Simulation summary

NaZnP in P4/nmm, Ga(Zn), doped at 1 in 8, biaxially strained by +3% in the (001) plane
functional: DFT-PBE
unit-cell edge length a: 4.190 angstrom
c lattice constant: 6.770 angstrom
average distance from the dopant site to its 4 nearest neighbors: 2.514 angstrom
per-atom volume change ΔV/V0: -0.313 %

Ga₂Al₂N₃As in P3m1
functional: DFT-PBE
unit-cell edge length a: 3.351 angstrom
c lattice constant: 11.35 angstrom

TaNbSSe₃ in P3m1
functional: PBE+D3(BJ)
unit-cell edge length a: 3.394 angstrom
c lattice constant: 12.10 angstrom

Ga₃Al₃PAs₅ in P3m1, Ge(As) (site 5 of 5), 1 out of 20
functional: DFT (LDA)
unit-cell edge length a: 3.952 angstrom
c lattice constant: 19.43 angstrom
average distance from the dopant site to its 4 nearest neighbors: 2.407 angstrom
per-atom volume change ΔV/V0: 0.054 %

Co₃NiSi₈ in Pm3̄m, Mn(Co), 1 out of 6
functional: DFT-PBEsol
unit-cell edge length a: 5.336 angstrom
average distance from the dopant site to its 8 nearest neighbors: 2.312 angstrom
per-atom volume change ΔV/V0: 0.798 %

Bi₂Sb₄Se₆Te₃, 2D form
functional: DFT-r2SCAN
unit-cell edge length a: 4.160 angstrom
lattice constant b: 21.66 angstrom
mean distance to the closest neighbouring atom: 2.869 angstrom
thickness excluding van der Waals radii: 7.259 angstrom
average distance d_avg from Bi to the 6 nearest atoms: 3.051 angstrom

SnGe₃Si₂N₈ in Pm
functional: DFT-PBE
unit-cell edge length a: 7.949 angstrom
lattice constant b: 3.102 angstrom
c lattice constant: 8.061 angstrom

InGa₄AlP₆ in R3, Pb(Ga) (site 1 of 2), 1 out of 8
functional: DFT-r2SCAN
unit-cell edge length a: 6.823 angstrom
c lattice constant: 19.60 angstrom
average distance from the dopant site to its 4 nearest neighbors: 2.673 angstrom
per-atom volume change ΔV/V0: 3.747 %

ScNbCo₂Sb₂ in R3m
functional: DFT (LDA)
unit-cell edge length a: 4.165 angstrom
c lattice constant: 20.36 angstrom
ρ_calc: 8.130 g/cm3
mean distance to the closest neighbouring atom: 2.497 angstrom
minimum interatomic distance: 2.416 angstrom

W₂V₂S₇Se in Pm, Sb(V) (next to 6 S), 1 out of 4
functional: PBE+D3(BJ)
unit-cell edge length a: 5.638 angstrom
lattice constant b: 3.231 angstrom
c lattice constant: 11.90 angstrom
average distance from the dopant site to its 6 nearest neighbors: 2.555 angstrom
per-atom volume change ΔV/V0: 4.778 %

Sc₃InAlN₅ in I4mm
functional: DFT-PBEsol
unit-cell edge length a: 3.145 angstrom
c lattice constant: 22.21 angstrom
ρ_calc: 5.242 g/cm3
mean distance to the closest neighbouring atom: 2.128 angstrom
minimum interatomic distance: 2.022 angstrom

CoI₂, 2D form
functional: DFT-PBE
unit-cell edge length a: 4.030 angstrom
mean distance to the closest neighbouring atom: 2.791 angstrom
thickness excluding van der Waals radii: 3.079 angstrom
average distance d_avg from I to the 3 nearest atoms: 2.791 angstrom

InGa₃SeS₃ in P3m1, As(Se), 1 out of 4
functional: PBE+D3(BJ)
unit-cell edge length a: 3.726 angstrom
c lattice constant: 15.49 angstrom
average distance from the dopant site to its 3 nearest neighbors: 2.397 angstrom
per-atom volume change ΔV/V0: -0.906 %

zinc-blende MgSe
functional: DFT-PBEsol
unit-cell edge length a: 5.936 angstrom

ordered Ga₀.₅Al₀.₅Sb in P3m1, Sn(Al) (site 1 of 3), 1 out of 12
functional: DFT-PBEsol
unit-cell edge length a: 4.368 angstrom
average distance from the dopant site to its 4 nearest neighbors: 2.828 angstrom
per-atom volume change ΔV/V0: 1.510 %

Hf₂TiVO₈ in P2/m
functional: DFT-PBE
unit-cell edge length a: 4.711 angstrom
lattice constant b: 3.132 angstrom
c lattice constant: 9.425 angstrom

MgCdHgTe3 in Imm2
functional: DFT (LDA)
unit-cell edge length a: 4.540 angstrom
lattice constant b: 4.541 angstrom
c lattice constant: 19.10 angstrom
ρ_calc: 6.073 g/cm3
mean distance to the closest neighbouring atom: 2.766 angstrom
average distance d_avg from Hg to the 4 nearest atoms: 2.786 angstrom

Co in Fd3̄m
functional: DFT-PBEsol
unit-cell edge length a: 6.404 angstrom

RuPtNi₂Si₄ in Pm
functional: DFT-r2SCAN
unit-cell edge length a: 5.405 angstrom
lattice constant b: 3.179 angstrom
c lattice constant: 6.129 angstrom
ρ_calc: 8.291 g/cm3
mean distance to the closest neighbouring atom: 2.342 angstrom
average distance d_avg from Ru to the 10 nearest atoms: 2.599 angstrom

YRu₂Si₂ in I4/mmm, Sb(Si), 1 out of 10
functional: DFT-r2SCAN
unit-cell edge length a: 4.191 angstrom
c lattice constant: 9.670 angstrom
average distance from the dopant site to its 5 nearest neighbors: 2.560 angstrom
per-atom volume change ΔV/V0: 2.530 %

InSbSe₃ in R3m
functional: PBE+D3(BJ)
unit-cell edge length a: 4.013 angstrom
c lattice constant: 27.62 angstrom
ρ_calc: 6.122 g/cm3
mean distance to the closest neighbouring atom: 2.769 angstrom
average interlayer spacing: 9.207 angstrom
expt.: InSbSe3 (α, orthorhombic): density = 6.07 g/cm³

hexagonal InGaO3 in P63/mmc, Ge substituting for In, 25% Ge
functional: DFT-PBEsol
unit-cell edge length a: 3.303 angstrom
c lattice constant: 12.08 angstrom
average distance from the dopant site to its 6 nearest neighbors: 2.138 angstrom
per-atom volume change ΔV/V0: -0.951 %

GeSi₂O₆ in C2, In(Ge), 1 out of 4
functional: DFT-PBEsol
unit-cell edge length a: 8.916 angstrom
lattice constant b: 4.919 angstrom
c lattice constant: 5.562 angstrom
average distance from the dopant site to its 4 nearest neighbors: 2.011 angstrom
per-atom volume change ΔV/V0: 3.561 %

rhombohedral AgBiSe₂ in R3̄m
functional: DFT-PBEsol
unit-cell edge length a: 4.133 angstrom
c lattice constant: 19.28 angstrom
expt.: a = 4.165, c = 19.793 Å (diffraction)

ordered Ge₀.₃₇₅Si₀.₆₂₅ in P3m1, As(Ge) (site 3 of 3), 1 out of 12
functional: DFT-PBE
unit-cell edge length a: 3.936 angstrom
c lattice constant: 12.93 angstrom
average distance from the dopant site to its 4 nearest neighbors: 2.464 angstrom
per-atom volume change ΔV/V0: 0.070 %

CuZn2GaS4 in I-42m, Al substituting for Zn, 1 in 8
functional: DFT-r2SCAN
unit-cell edge length a: 5.375 angstrom
c lattice constant: 10.71 angstrom
average distance from the dopant site to its 4 nearest neighbors: 2.288 angstrom
per-atom volume change ΔV/V0: 1.391 %

GaAlN2 in Cm
functional: DFT-PBE
unit-cell edge length a: 11.65 angstrom
lattice constant b: 3.173 angstrom
c lattice constant: 5.490 angstrom
ρ_calc: 4.626 g/cm3
mean distance to the closest neighbouring atom: 1.918 angstrom
average distance d_avg from Ga to the 4 nearest atoms: 1.964 angstrom

GaAs
functional: DFT-PBE
unit-cell edge length a: 5.747 angstrom
ρ_calc: 5.062 g/cm3
mean distance to the closest neighbouring atom: 2.488 angstrom
average distance d_avg from As to the 4 nearest atoms: 2.488 angstrom
expt.: a = 5.64 Å (zinc-blende), density = 5.32 g/cm³ (zincblende, 300 K)

Al₂AsN in Cm
functional: DFT-r2SCAN
unit-cell edge length a: 12.89 angstrom
lattice constant b: 3.559 angstrom
c lattice constant: 6.117 angstrom
ρ_calc: 3.797 g/cm3
mean distance to the closest neighbouring atom: 2.050 angstrom
conventional-cell β: 117.1 degrees

Pb₃Se₂Te in Immm
functional: DFT-r2SCAN
unit-cell edge length a: 4.448 angstrom
lattice constant b: 6.321 angstrom
c lattice constant: 13.36 angstrom
ρ_calc: 8.024 g/cm3
mean distance to the closest neighbouring atom: 3.099 angstrom
minimum interatomic distance: 3.079 angstrom

Si
functional: DFT-r2SCAN
unit-cell edge length a: 5.440 angstrom
ρ_calc: 2.318 g/cm3
mean distance to the closest neighbouring atom: 2.356 angstrom
average distance d_avg from Si to the 4 nearest atoms: 2.356 angstrom
expt.: a = 5.43 Å (298 K), density = 2.329 g/cm³ (diamond, 300 K)

Na₃VO₄ in I4̄2m, Mo(V), 1 out of 4
functional: DFT-PBEsol
unit-cell edge length a: 5.117 angstrom
c lattice constant: 9.163 angstrom
average distance from the dopant site to its 4 nearest neighbors: 1.820 angstrom
per-atom volume change ΔV/V0: 1.333 %